Computed values

tetragonal EuIrGe3 in I4mm was studied in HSE06, corrected for spin-orbit coupling, where its formation energy equals -0.62 eV per atom.
B2 ScAg was studied in GGA-PBEsol, where its volume equals 19.4 Å³ per atom. Experimentally, it has a volume of 19.86 Å³/atom (diffraction).
Within vdW-DF-cx, gadolinium aluminate perovskite in Pnma is found to have a spin moment of Gd of 6.80 μB. In experiments on it, the ordered moment is 6.1 μB (for Gd, below 0.83 of the Néel temperature, neutron diffraction).
tetragonal RhGa3 in P4_2/mnm was studied in GGA-PBE, where its formation energy equals -0.42 eV per atom. Experimentally, it has a formation enthalpy of -179 kJ/mol (by direct synthesis calorimetry).
brown phase BaNd2CuO5 was studied in B3LYP, where its electronic permittivity equals 4.44.
tetragonal Mn3Ta2O8 in I4_1/a was studied in DFT-LDA, where its spin moment of Mn equals 3.91 μB.
PbFeO(BO3) in Pnma was studied in PBE0, where its calculated band gap equals 4.30 eV.
B2 ScCu in Pm-3m was studied in LAK, where its formation energy equals -0.24 eV per atom.
orthorhombic CsNbB2O6 in Pmn2_1 was studied in PBE0, where its formation energy equals -2.62 eV per atom.
hafnium tin carbide MAX phase in P6_3/mmc was studied in GGA-PBEsol, where its elastic constant C33 equals 257 GPa, its elastic constant C44 equals 105 GPa and its elastic constant C66 equals 97.2 GPa.
Sm-211 (BaSm2CuO5) was studied in GGA-PBEsol, where its formation energy equals -2.70 eV per atom.
orthorhombic gadolinium monosilicide in Pnma was studied in HSE06+D3, where its spin moment of Gd equals 7.19 μB.
C15 LaIr2 was studied in r2SCAN+rVV10, where its cohesive energy equals 7.24 eV per atom.
C40 vanadium disilicide was studied in LAK, where its spin moment of V equals 0.27 μB.
Within r2SCAN+D3, tetragonal thallium indium diselenide in I4/mcm is found to have a bulk modulus of 31 GPa.
B2 RuGa was studied in r2SCAN+rVV10, where its spin moment of Ru equals 0.00 μB.
hexagonal Mn2Mo3O8 in P6_3mc was studied in r²SCAN, where its lattice constant a equals 5.782 Å and its lattice constant c equals 10.231 Å. Experimentally, Mn2Mo3O8 (P63mc) has a = 5.8, c = 10.242 Å (single crystal, single-crystal X-ray diffraction).
Within SCAN, Heusler Ru2HfSn in Fm-3m is found to have a volume of 16.2 Å³ per atom.
alpha-VIr was studied in revTPSS, where its lattice constant a equals 5.759 Å, its lattice constant b equals 6.685 Å and its lattice constant c equals 2.785 Å. In the lab, VIr (Cmmm) shows a = 5.791, b = 6.756, c = 2.796 Å (diffraction, on the paper's own axes).
B2 HfCo in Pm-3m was studied in RPBE, where its lattice constant a equals 3.198 Å. In experiments on it, a = 3.164 Å (diffraction).
Within GGA-PBEsol, D022 VNi3 is found to have a lattice constant a of 3.480 Å and a lattice constant c of 7.109 Å. In experiments on it, a = 3.54, c = 7.22 Å (D0_22).
delafossite PdCrO2 was studied in PBE+U, where its elastic constant C33 equals 481 GPa, its elastic constant C44 equals 46.5 GPa and its elastic constant C66 equals 66.9 GPa.
rock-salt SrS in Fm-3m was studied in BLYP, where its calculated band gap equals 2.69 eV. Experimentally, SrS (Fm-3m) has a band gap of 4.3 eV (rock salt, indirect).
rhombohedral antimony(III) telluride in R-3m was studied in r2SCAN+D4, where its highest phonon at Γ with LO-TO splitting equals 173 cm⁻¹.
Within GGA-PBE, Ba2TiGe2O8 in Cmm2 is found to have a volume of 16.4 Å³ per atom. Measurements on it find a volume of 15.61 Å³/atom (diffraction).
tetragonal manganese germanium diarsenide in I-42d was studied in optB86b-vdW, where its formation energy equals 0.05 eV per atom.
jacobsite (manganese ferrite) was studied in HSE06+D3 (remark: D3 may have made this false), where its elastic constant C33 equals 239 GPa, its elastic constant C44 equals 89.2 GPa and its elastic constant C66 equals 89.2 GPa.
cubic barium zirconate in Pm-3m was studied in r2SCAN+D3, where its elastic constant C33 equals 328 GPa, its elastic constant C44 equals 91.9 GPa and its elastic constant C66 equals 91.9 GPa.
Within r2SCAN+D4, rock-salt YN in Fm-3m is found to have a volume of 14.6 Å³ per atom. Experiment gives YN (Fm-3m) a volume of 14.65 Å³/atom (diffraction).
half-Heusler ZrCoSb in F-43m was studied in PBE0, where its calculated band gap equals 2.27 eV.
A15 Mo3Al in Pm-3n was studied in r2SCAN+D4, where its formation energy equals -0.26 eV per atom.
Tl3PS4 in Pnma was studied in BEEF-vdW, where its lattice constant a equals 9.220 Å, its lattice constant b equals 11.377 Å and its lattice constant c equals 9.361 Å. Experimentally, it has a = 8.733, b = 10.849, c = 8.959 Å (diffraction, on the paper's own axes).